First-principles data

formula & symmetry & case & experiment & functional & remark & result \\
\hline
CuZrSi2 & #129 & - & - & DFT-r2SCAN & - & volume 15.5 Å³/atom \\
Ga2BP3 & #156 & - & - & PET-OMat-S (machine-learned potential) & - & lowest optical phonon at the zone centre (negative if imaginary) 74.12 cm⁻¹; mean lattice thermal conductivity at 300 K 24.98 W/(m K); lattice thermal conductivity across the c axis at 300 K 24.41 W/(m K); lattice thermal conductivity along the c axis at 300 K 26.12 W/(m K); mean lattice thermal conductivity at 300 K with a single isotope of each element 26.08 W/(m K) \\
YBO2Se & #36 & - & - & DFT-PBEsol & - & bulk modulus 56 GPa \\
TiAuIn & P63/mmc & - & - & DFT-r2SCAN & doubtful: a missing or small moment may come from starting with too little spin, or none & Drude plasma energy (mean over directions) 4.121 eV; Drude plasma energy (in the basal plane) 2.865 eV; Drude plasma energy (along c) 5.876 eV \\
TiSiCSn & #160 & - & - & DFT-r2SCAN & without LO-TO splitting & highest zone-center phonon 864 cm-1 \\
YSi2NbO8 & #119 & - & - & PET-OMAD-S (machine-learned potential) & - & shear modulus (Hill average) 91.00 GPa; Young's modulus (Hill average) 237.1 GPa; elastic constant C11 373.0 GPa; elastic constant C12 53.46 GPa; elastic constant C13 131.6 GPa; elastic constant C33 457.8 GPa \\
half-Heusler lithium zinc phosphide & - & -3% biaxial strain in the (111) plane, other dimensions held & unstrained LiZnP (F-43m): highest zone-centre phonon 363 cm⁻¹ (Raman scattering) & DFT-PBEsol & without LO-TO splitting & highest zone-center phonon 420 cm-1 \\
NaKPH & #156 & - & - & DFT-r2SCAN & without LO-TO splitting & highest zone-center phonon 2216 cm-1 \\
LiFrS & #63 & - & - & r2SCAN+rVV10 & - & hole mass (harmonic mean over directions) 1.278 m_e \\
diamond cubic tin & - & -1% biaxial strain in the (111) plane & unstrained Sn (α, Fd-3m): band gap 0.0 eV (300 K) & r2SCAN+SOC & - & calculated band gap 0.00 eV \\
InRh2Fe & #123 & - & - & MACE-MPA-0 (machine-learned potential) & - & volume 15.4 Å³/atom \\
GaAl3Fe2 & #5 & - & - & DFT-HSE06 & - & calculated band gap 0.68 eV \\
TiAl & Fd-3m & - & - & PBEsol+DMFT & - & largest lasting moment of a d shell in the paramagnet 0.624 μB; largest instantaneous moment of a d shell 1.770 μB; mass enhancement of the quasiparticles 1.553 \\
silver gallium selenide & #115 & +1.6% uniaxial strain along [110] & unstrained AgGaSe2 (I-42d): band gap 1.79 eV & DFT-r2SCAN & - & calculated smallest direct gap 0.283 eV \\
Cu3Ir2Pt & #187 & - & - & DFT-HSE06 & - & volume 13.4 Å³/atom \\
BeNaP & #187 & - & - & PET-OMAD-S (machine-learned potential) & - & formation energy -0.43 eV/atom \\